{"formula": "aluminum nitride", "sg": "F-43m", "xc": "HSE06 hybrid DFT", "net magnetic moment μ [Bohr magnetons per atom]": 0.00}
{"formula": "Sn4SiSe6", "sg": "Cc", "xc": "r²SCAN+rVV10", "average volume per atom [Å3/atom]": 29.6}
{"formula": "Sr3Au2", "sg": "R-3", "xc": "G0W0@r²SCAN", "τe at 2 eV (G₀W₀) [fs]": 3.4, "electron IMFP at 2 eV (G0W0) [nm]": 0.5, "electron IMFP at 5 eV (G0W0) [nm]": 0.254}
{"formula": "spinel tricobalt tetraselenide", "sg": "Fd-3m", "xc": "r²SCAN+rVV10", "average volume per atom [Å3/atom]": 17.5, "experiment": "Co3Se4 (C2/m): volume = 16.29 Å³/atom (diffraction)"}
{"formula": "La3Cu2Sn3", "sg": "Cmcm", "xc": "r2SCAN meta-GGA", "avg. imaginary dielectric constant from band-to-band transitions (800–2500 nm)": 25.3, "mean absorption cross section per unit volume of a small sphere in water at wavelengths from 700 to 1350 nm [μm² per μm³]": 5.0, "mean absorption cross section per unit volume of a small sphere in water at wavelengths from 400 to 700 nm [μm² per μm³]": 14.2}
{"formula": "spinel tin nitride", "xc": "r²SCANh", "average volume per atom [Å3/atom]": 13.0}
{"formula": "KLiHgTe2", "sg": "I-4m2", "xc": "r²SCAN+rVV10", "E_f [eV per atom]": -0.85}
{"formula": "ThBC", "sg": "P4122", "xc": "r2SCAN meta-GGA", "E_f [eV per atom]": -0.58}
{"formula": "ZnGeAsP", "sg": "I212121", "xc": "AMSET without the carriers' screening of phonons (r²SCAN's bands fitted to HSE06's, with spin-orbit coupling)", "p-type Seebeck coefficient S (10¹⁹ cm⁻³, 900 K, AMSET) [μV/K]": 445, "1/τ_POP (holes, pure crystal, 900 K) [per ps]": 34.8}
{"formula": "La2Zn3Al6", "sg": "P-62m", "xc": "isotropic Eliashberg theory in r²SCAN", "isotropic Eliashberg Tc [K]": 0.0}
{"formula": "BiMgF6", "sg": "R-3", "xc": "r2SCAN meta-GGA", "average volume per atom [Å3/atom]": 14.2}
{"formula": "K2SiAs2 (130)", "sg": "Ibam", "xc": "r2SCAN meta-GGA", "surface energy per unit area [J/m2]": 0.26}